Simulation summary

Formula	Symmetry	System	Theory	Remark	Volume [Å³ per atom]	measured
Ti2WSi2C5	R3m	at 2.5 GPa	PET-OMAD-S (machine-learned potential)	-	11.7	-
platinum germanide (Pt7Ge)	Fm-3m	-	SCAN	-	14.8	-
CrAs2 (chromium diarsenide)	C2/m	-	OFR2	-	15.0	-
PbCuF4	C2/m	-	PBEsol	-	15.2	-
Mg2Hg2S3Te	Pmmm	-	PBEsol	-	21.2	-
KHBr2	R-3m	-	PBEsol	-	35.9	-
BiAgOSe	P4/nmm	-	PBEsol	-	18.5	-
indium bismuth telluride (In2BiTe)	R-3m	-	r²SCAN+D4	-	30.0	-
Pt2Mo-type Ni2V	Immm	-	r2SCAN	-	11.1	volume 11.57 Å³/atom (diffraction)
intermetallic Ru4NiAl5	C2/m	-	N12	-	12.8	-
tantalum cobalt boride (Ta2Co6B)	Fm-3m	spins ferromagnetic	MS-B86bl	-	11.0	-
intermetallic LaPtGa2	Cmcm	-	r2SCAN	-	21.3	-
ZnCoBa2O2S2	P3m1	-	WC	-	20.5	-
lanthanum copper nitride (LaCuN3)	R-3m	-	AM05	-	11.6	-
ordered Ba0.5Sr0.5O2	C2/m	at 8 GPa	PBEsol	-	13.8	-
intermetallic MgZr6Al	Cmmm	Cmmm order	PET-OMAD-S (machine-learned potential)	-	20.9	-
Ta2SnS4Se2	P3m1	-1.2% biaxial strain in the (0001) plane	rev-vdW-DF2	-	21.2	-
Cu2BeGeS4	I-4	-	rev-vdW-DF2	-	17.3	-
As2O3 (arsenic trioxide)	R3m	-3% uniaxial strain along [1-100]	rev-vdW-DF2	doubtful: it relaxed to a cell whose proportions differ from the given one's by over 8%	17.8	unstrained As2O3 (P21/c): volume 16.56 Å³/atom (diffraction)
CTe2	Cmce	at 4 GPa	rVV10	-	25.9	-
Si3Al2C2N3	R3m	at 16 GPa	PET-OMat-S (machine-learned potential)	-	8.1	-
Al (aluminum)	Pa-3	-	PBEsol	-	16.9	Al (Fm-3m): volume 16.60 Å³/atom (diffraction)
Nb2Mo5	C2/m	-1.5% biaxial strain in the (001) plane	PET-OMAD-S (machine-learned potential)	-	15.6	-
intermetallic Cs2K2ZnBi2	R-3m	-	r2SCAN	-	49.3	-
Pb3MgSe2Te2	Cmmm	-	BEEF-vdW	-	31.5	-
C2H2N6O4	P21/c	at 6 GPa	HSE06+D3(BJ)	-	9.0	C2H2N6O4 (P21/c) at ambient pressure: volume 11.47 Å³/atom (293 K, diffraction)
V7Sn	I4/mmm	-	rev-vdW-DF2	-	14.4	-
ordered PbS0.25Se0.25Te0.5	P4/mmm	-	HSE06	-	31.5	-
copper zirconium phosphide (CuZrP2)	P4/nmm	at 1.5 GPa	PET-OMat-S (machine-learned potential)	-	14.9	-
BaCrO4 (barium chromate)	I41/a	at 2.5 GPa	r2SCAN	-	15.2	BaCrO4 (Pnma) at ambient pressure: volume 15.38 Å³/atom (diffraction)
zirconium nickel germanide (ZrNiGe)	P4/nmm	-	PET-OMAD-S (machine-learned potential)	-	15.5	-
intermetallic CoIrNiAl	Pmmm	-	PBEsol	-	12.0	-